Simulation summary

We ran r²SCAN on ordered Si1.5Ge0.5C [#186] (remark: doubtful: the average over energy may be far from the value at the Fermi level itself, and can even change the other way) and found that its N(E) within ~0.4 eV of E_F is 0.250 states/eV per atom. When Bi1 Sb1 Se3 [#8] is calculated with LDA (remark: doubtful: it includes the strain energy of another functional's geometry), the E_form is -0.29 eV/atom. When Mo [Im-3m] is calculated with LDA, the cell volume per atom is 15.1 Å^3/atom. As measured, Mo (Im-3m) has a volume of 15.58 Å³/atom (diffraction). We ran PET-OMAD-S (machine-learned potential) on N6 Ta5 W1 [#146] (at 6 GPa) and found that its cell volume per atom is 12.3 Å^3/atom. When Al1 N1 [#194] is calculated with PBEsol+D3, the bulk modulus B is 248 GPa. Experiment gives Al1 N1 (wurtzite, P63mc) a bulk modulus of 209.5 GPa (derived from measured elastic constants). When CoNiSi2 [Pmn21] (+3% biaxial strain in the (100) plane, other dimensions held) is calculated with SevenNet-l3i5 (machine-learned potential) (remark: doubtful: it relaxed to a cell whose proportions differ from the given one's by over 8%), the energy relative to the unstrained structure is 25.02 meV atom⁻¹ and the direction-averaged in-plane stress σ_ip (positive for tension) is 10.50 GPa. We ran GLLB-SC on Mo4SeTe7 [Pm] (-1.5% biaxial strain in the (001) plane) (remark: doubtful) and found that its CBM effective mass is 0.47 m_e. When cubic perovskite PbSnO3 [#221] is calculated with GGA-PBEsol (remark: doubtful; without LO-TO splitting), the maximum zone-center phonon frequency (no LO-TO splitting) is 677 cm-1.